rhombohedral TaNbVN₃ [R3], molybdenum atom occupying a tantalum lattice site (Mo_Ta), 1 in every 4 substituted
functional: r2SCAN
substitutional energy: 1.42 eV

2H delafossite copper indium oxide
functional: PBEsol
cell length a: 3.310 Å
lattice parameter c: 11.54 Å

orthorhombic silver copper sulfide [Cmcm], manganese atom occupying a copper lattice site (MnCu), biaxial ε∥ = +1.5% on (001), doping level 1/8
functional: PBE
substitutional energy: 0.28 eV

H-lanthanum borate [P2₁/m]
functional: PBE
cell volume per atom: 13.1 A^3/atom
measured: volume = 12.86 Å³/atom (diffraction)

Bi2Sb2Se3Te3 [Cm], sheet, 2 layers
functional: LDA
remark: doubtful
VBM depth below vacuum: 5.54 eV

Fe3Co2 [Fmmm], (010) surface, 6.0 Å film
functional: PET-OMat-S (machine-learned potential)
surface formation energy: 2.37 J m⁻²

hexagonal Sn₃Ge₃N₈ [P6̄], neutral tin vacancy (VSn), 28 atoms per supercell
functional: PBE
calculated occupied-unoccupied gap: 0.067 eV

In6SbAs2P3 [P31m], Pb substituting for In (next to 1 As and 3 P), 16.7% Pb
functional: HSE06
calculated width of the largest electronic gap close to EF: 0.313 eV
calculated occupied-unoccupied gap: 0.000 eV

SrTiO3 [P4/mmm], neutral O vacancy (site 1 of 2), under +1.5% of biaxial strain in the (001) plane, 30-atom cell
functional: PBEsol+U
maximum spin magnetic moment on a single atom: 0.403 Bohr magnetons

WSSe, antimony atom occupying a sulfur lattice site (SbS) in a sheet, 1 in every 12 substituted
functional: HSE06
remark: doubtful
VBM depth below vacuum: 5.32 eV

orthorhombic TaSbO₅ [Amm2], neutral lithium in an interstitial position (Liᵢ), 28 atoms per supercell, pure elements as reference
functional: PBEsol
energy of formation: -2.49 eV

InGa2AlAs4 [Cm]
functional: r2SCAN
cell volume per atom: 24.1 A^3/atom

orthorhombic HfMo₂TiO₈ [Pmmm]
functional: MS2
density of states within about 0.4 eV of the Fermi energy: 0.280 states/eV per atom
DOS spin polarization near EF: 96.37 %
maximum spin magnetic moment on a single atom: 1.723 Bohr magnetons

rhombohedral InFe₃O₆ [R3], cobalt atom occupying an iron lattice site (CoFe) (site 3 of 3), 1 in every 12 substituted
functional: WC
net μ_spin per cell: 15 Bohr magnetons
maximum spin magnetic moment on a single atom: 3.773 Bohr magnetons

orthorhombic MgZn₄S₅ [Imm2]
functional: r2SCAN
cell volume per atom: 20.2 A^3/atom

monoclinic Zn₂TeSe [Cm]
functional: PET-OMAD-S (machine-learned potential)
isotropic shear modulus μ (Hill approximation): 25.14 GPa
VRH-averaged elastic modulus E: 65.41 GPa
frequency of the highest optical mode at Γ in the computed cell: 211.5 cm-1